Calculated properties

the CrO₄Ti (010) surface (Cmmm, orthorhombic) (t_film = 9.7 Å) was studied in WC, where its magnetic moment equals 0.33 μB/atom.
Within DFT-PBEsol, the CoPd (10-10) surface (P6₃/mmc, hexagonal) (t_film = 6.9 Å) is found to have a magnetic moment of 1.12 μB/atom.
Within LDA+U, Ni2HfTiO6 (R3) is found to have a magnetic moment of 0.40 μB/atom.
CoFe (Amm2, orthorhombic) was studied in DFT-PBE, where its magnetic moment equals 2.18 μB/atom. As measured, CoFe (Pm-3m) has a saturation moment per atom of 2.4 μB (nearly complete atomic order).
Within DFT (LDA), the (110) surface of Fe2CoNi (P4/mmm) (8.1 Å film) is found to have a magnetic moment of 1.95 μB/atom.
A (010) film of SiTi (ca. 7 Å thick, outermost silicon exchanged for copper) was studied in DFT-r2SCAN, where its magnetic moment equals 0.32 μB/atom.
The (001) surface of NiCu (P4/nmm) (14.1 Å film) was studied in DFT-PBEsol, where its magnetic moment equals 0.19 μB/atom.
A (001) film of Cr (ca. 10 Å thick, outermost chromium exchanged for iron) was studied in DFT-PBE (remark: doubtful), where its magnetic moment equals 0.60 μB/atom.
the B₂CoFe (010) surface (Amm2, orthorhombic) (t_film = 7.2 Å) was studied in DFT-PBE, where its magnetic moment equals 0.44 μB/atom.
Within RPBE, a (0001) film of Co (ca. 8 Å thick, outermost cobalt exchanged for copper) is found to have a magnetic moment of 0.78 μB/atom.
Within PW91, O₄TiV (I-4m2, tetragonal) is found to have a magnetic moment of 0.16 μB/atom.
CrPS₄ (C2/m, monoclinic) was studied in HSE03, where its magnetic moment equals 0.50 μB/atom.
Within DFT (LDA), a sheet of Cl₂NiO₂Sn (Pmm2, orthorhombic) (number of layers: 1) is found to have a magnetic moment of 0.33 μB/atom.
Within LAK, TaNb2VO8 (C222) is found to have a magnetic moment of 0.20 μB/atom.
B2 AlFe was studied in DFT-PBEsol, where its magnetic moment equals 0.36 μB/atom.
Within DFT-PBEsol, Nb2WVO8 (Cmm2) (remark: not the ground state) is found to have a magnetic moment of 0.19 μB/atom.
B₂CoNi₃ (Fmm2, orthorhombic) was studied in DFT (LDA), where its magnetic moment equals 0.09 μB/atom.
Within DFT-r2SCAN, the CCrN₂Nb₂ (010) surface (Imm2, orthorhombic) (t_film = 6.5 Å) is found to have a magnetic moment of 0.44 μB/atom.
Within AM05, a (001) film of Al₂Cu₂Pt (t_film ≈ 13 Å, surface ∥ parent {110}_tet, Co replacing the outermost Cu) is found to have a magnetic moment of 0.10 μB/atom.
Within DFT (LDA), FeMnV₂ (P4/mmm, tetragonal) is found to have a magnetic moment of 0.09 μB/atom.
A (10-10) film of TaN (about 8 Å thick, with Mo for the outermost Ta) was studied in DFT-PBE, where its magnetic moment equals 0.09 μB/atom.
A (100) film of Mg3Zn2O5 (about 13 Å thick ({211} on the underlying cubic axes), with Cu for the outermost Zn) was studied in DFT-PBEsol, where its magnetic moment equals 0.07 μB/atom.
Within DFT-r2SCAN, FeO (P4₂/mmc, tetragonal) (remark: not the ground state) is found to have a magnetic moment of 2.00 μB/atom.
Within PW91, the L10-ordered GaMn (110) surface (t_film = 7.5 Å) is found to have a magnetic moment of 1.20 μB/atom.
Within DFT-PBEsol, the (110) surface of full-Heusler Co2ZrGa (Fm-3m) (6.3 Å film) is found to have a magnetic moment of 0.00 μB/atom.
The (001) surface of Pd3Ni (C2/c) (8.8 Å film) was studied in vdW-DF-cx, where its magnetic moment equals 0.42 μB/atom.
CdMnO₇V₂ (C2, monoclinic) was studied in PBEsol+U (remark: not the ground state), where its magnetic moment equals 0.45 μB/atom.
the hcp Ni (0001) surface (P6₃/mmc, hexagonal) (t_film = 10.0 Å) was studied in DFT-PBEsol, where its magnetic moment equals 0.63 μB/atom.
NiPtCo2O4 (P2/m) was studied in DFT-PBE (remark: doubtful), where its magnetic moment equals 0.05 μB/atom.
FeCl2 (R-3m) was studied in DFT-r2SCAN, where its magnetic moment equals 1.33 μB/atom. Measurements on FeCl2 (R-3m) find a saturation moment per atom of 1.467 μB (single crystal, in a saturating field, 4.2 K, saturation magnetisation above the metamagnetic transition).
Within DFT-PBE, a sheet of Cl₄MnZn is found to have a magnetic moment of 0.83 μB/atom.
Within rev-vdW-DF2, a sheet of Fe₂Se₄V (C2/m, monoclinic) (number of layers: 1) is found to have a magnetic moment of 0.89 μB/atom.